Calculated properties

Within LDA, Sc2O2Se (I4/mmm) is found to have a lowest optical phonon frequency at Γ (imaginary shown as negative) of 48.65 cm⁻¹.
hexagonal B1 P1 (P-6m2, hexagonal) was studied in GFN1-xTB (tight binding), where its volume equals 11.0 A^3/atom. Measurements on B1 P1 (F-43m) find a volume of 11.77 Å³/atom (diffraction).